Q: What does EAM (force field) give for CoCuAl2 (space group #67) (remark: doubtful: it relaxed to a cell whose proportions differ from the given one's by over 8%; without LO-TO splitting)?
A: The highest phonon wavenumber at q = 0 (without LO–TO splitting) is 328 1/cm.

Q: What does DFT-LDA give for NaSbSeTe (space group Pmn21) (remark: doubtful; without LO-TO splitting)?
A: The highest phonon wavenumber at q = 0 (without LO–TO splitting) is 242 1/cm.

Task: estimate the PET-MAD-S 1.6 (machine-learned potential) result for IrPtGe2 (space group #26) (remark: without LO-TO splitting).
Answer: highest phonon wavenumber at q = 0 (without LO–TO splitting) 248 1/cm

Task: estimate the DFT (PBEsol) result for BeGeAs2 (space group #156) (remark: without LO-TO splitting).
Answer: highest phonon wavenumber at q = 0 (without LO–TO splitting) 532 1/cm

Q: What does MACE-MPA-0 (machine-learned potential) give for FeCoB (space group Pbcm) (remark: without LO-TO splitting)?
A: The highest phonon wavenumber at q = 0 (without LO–TO splitting) is 535 1/cm.

Q: What does SevenNet-0 (machine-learned potential) give for Zn2Al3 (space group C2/m) (remark: without LO-TO splitting)?
A: The highest phonon wavenumber at q = 0 (without LO–TO splitting) is 223 1/cm.

Task: estimate the DFT (PBEsol) result for In3P2As (space group #44) (remark: without LO-TO splitting).
Answer: highest phonon wavenumber at q = 0 (without LO–TO splitting) 322 1/cm

Q: What does SevenNet-0 (machine-learned potential) give for ordered Mg0.6Zn0.4O (space group #12) (remark: without LO-TO splitting)?
A: The highest phonon wavenumber at q = 0 (without LO–TO splitting) is 551 1/cm.

Task: estimate the PET-MAD-S 1.6 (machine-learned potential) result for InAuPdSn (space group P3m1) (remark: without LO-TO splitting).
Answer: highest phonon wavenumber at q = 0 (without LO–TO splitting) 184 1/cm

Task: estimate the DFT (PBEsol) result for YScIn2N4 (space group C2/m) (remark: without LO-TO splitting).
Answer: highest phonon wavenumber at q = 0 (without LO–TO splitting) 577 1/cm

Q: What does DFT (PBEsol) give for ordered Sn0.5Si0.5O2 (space group #20) (remark: without LO-TO splitting)?
A: The highest phonon wavenumber at q = 0 (without LO–TO splitting) is 1036 1/cm.

Q: What does PBE+D3 give for CaCdCl4 (space group #12) (remark: without LO-TO splitting)?
A: The highest phonon wavenumber at q = 0 (without LO–TO splitting) is 253 1/cm.

Q: What does DFT (PBE) give for HfZrN2 (space group P4/mmm) (remark: without LO-TO splitting)?
A: The highest phonon wavenumber at q = 0 (without LO–TO splitting) is 500 1/cm.

Q: What does DFT (PBE) give for SnGe2Se2Te (space group P3m1) (remark: without LO-TO splitting)?
A: The highest phonon wavenumber at q = 0 (without LO–TO splitting) is 179 1/cm.

Q: What does rev-vdW-DF2 give for a sheet of BP (boron monophosphide) (space group #194) (thickness of 2 layers) (remark: without LO-TO splitting)?
A: The highest phonon wavenumber at q = 0 (without LO–TO splitting) is 960 1/cm.

Task: estimate the PET-OMat-S (machine-learned potential) result for RuNiSi4 (space group #123) (remark: without LO-TO splitting).
Answer: highest phonon wavenumber at q = 0 (without LO–TO splitting) 372 1/cm

Task: estimate the SevenNet-l3i5 (machine-learned potential) result for CoNiGeSi (space group #26) (remark: without LO-TO splitting).
Answer: highest phonon wavenumber at q = 0 (without LO–TO splitting) 379 1/cm

Q: What does SevenNet-0 (machine-learned potential) give for TiNiGeSi (space group #31) (remark: without LO-TO splitting)?
A: The highest phonon wavenumber at q = 0 (without LO–TO splitting) is 342 1/cm.

Q: What does DFT (PBEsol) give for Ti2NbAl3 (space group #164) (remark: without LO-TO splitting)?
A: The highest phonon wavenumber at q = 0 (without LO–TO splitting) is 345 1/cm.

Task: estimate the PET-MAD-S 1.6 (machine-learned potential) result for WGeSi (space group #63) (remark: without LO-TO splitting).
Answer: highest phonon wavenumber at q = 0 (without LO–TO splitting) 373 1/cm

Task: estimate the PET-OMAD-S (machine-learned potential) result for WRuO4 (space group #65) (remark: without LO-TO splitting).
Answer: highest phonon wavenumber at q = 0 (without LO–TO splitting) 755 1/cm

Task: estimate the MACE-MPA-0+D3(BJ) (machine-learned potential) result for Sn3S2Se4 (space group #8) (remark: without LO-TO splitting).
Answer: highest phonon wavenumber at q = 0 (without LO–TO splitting) 290 1/cm

Task: estimate the PET-OMat-S (machine-learned potential) result for CuInSe2 (copper indium selenide) (space group #160) (remark: without LO-TO splitting).
Answer: highest phonon wavenumber at q = 0 (without LO–TO splitting) 218 1/cm
When CuInSe2 (I-42d) is measured, the highest zone-centre phonon is 212 cm⁻¹ (unpolarised far-infrared reflectivity).

Q: What does PBE+D3 give for AgInI4 (space group #10) (remark: without LO-TO splitting)?
A: The highest phonon wavenumber at q = 0 (without LO–TO splitting) is 153 1/cm.

Task: estimate the DFT (PBE) result for ScAlO3 (scandium orthoaluminate) (space group #161) (remark: without LO-TO splitting).
Answer: highest phonon wavenumber at q = 0 (without LO–TO splitting) 678 1/cm

Q: What does PET-MAD-S 1.6 (machine-learned potential) give for ordered Hg0.5Zn0.5Se0.5Te0.5 (space group #160) (remark: without LO-TO splitting)?
A: The highest phonon wavenumber at q = 0 (without LO–TO splitting) is 207 1/cm.

Q: What does DFT (PBEsol) give for ordered Ta0.5Nb0.5N (space group #187) (remark: without LO-TO splitting)?
A: The highest phonon wavenumber at q = 0 (without LO–TO splitting) is 618 1/cm.

Task: estimate the EAM (force field) result for Fe3Ni4 (space group C2/m) (remark: without LO-TO splitting).
Answer: highest phonon wavenumber at q = 0 (without LO–TO splitting) 416 1/cm

Task: estimate the SevenNet-l3i5+D3(BJ) (machine-learned potential) result for In6TeSSe4 (space group #8) (remark: without LO-TO splitting).
Answer: highest phonon wavenumber at q = 0 (without LO–TO splitting) 267 1/cm

Task: estimate the MACE-MPA-0 (machine-learned potential) result for ErRuNiSi2 (space group #119) (remark: without LO-TO splitting).
Answer: highest phonon wavenumber at q = 0 (without LO–TO splitting) 386 1/cm

Task: estimate the DFT (PBE) result for ScGaO3 (space group #12) (remark: without LO-TO splitting).
Answer: highest phonon wavenumber at q = 0 (without LO–TO splitting) 698 1/cm

Task: estimate the MACE-MPA-0 (machine-learned potential) result for TiMoCu2 (space group #31) (remark: without LO-TO splitting).
Answer: highest phonon wavenumber at q = 0 (without LO–TO splitting) 227 1/cm